crystal	space group	system	method	remark	result	measured
Mg2ZnO3	P21/m	(100) surface, 15.3 Å film	PBEsol+D3(BJ)	doubtful: it includes the strain energy of another functional's geometry	specific surface energy 3.73 J m-2	-
SiSe$_{2}$	#122	-	SevenNet-l3i5+D3(BJ) (machine-learned potential)	-	atomic volume 25.0 Å^3/atom	SiSe2 (Ibam): volume = 28.25 Å³/atom (diffraction)
IrAl$_{2}$	#123	substitutional iron on the aluminum site (Fe$_{Al}$), 1 out of 16	PBE	-	unit-cell edge length a 4.280 Å; c 2.811 Å; mean dopant-site bond length (CN = 10) 2.729 Å; relative change in volume per atom -0.471 %	-
CoFe	#65	(010) face, 4.0 Å slab	RPBE	-	magnetic moment 2.36 Bohr magnetons per atom	-
La$_{4}$Ti$_{3}$O$_{12}$	#148	neutral hydrogen at an interstitial site (H$_{i}$), 38-atom supercell, referenced to the pure elements	r2SCAN	doubtful: it includes the strain energy of another functional's geometry	E$_{f}$ 1.12 eV	-
rhombohedral Sb	#166	(0001) face, 14.7 Å slab	r²SCAN+D3(BJ)	doubtful: it includes the strain energy of another functional's geometry	specific surface energy 0.31 J m-2	-
RuNiSi4	C2/m	(100) surface, 18.8 Å film	LDA	-	work function 5.11 eV	-
MoP$_{2}$	#12	-	PBE	-	calculated bandgap energy 0.00 eV	MoP2 (orthorhombic Cmc21): band gap = 0 eV (metallic, no gap)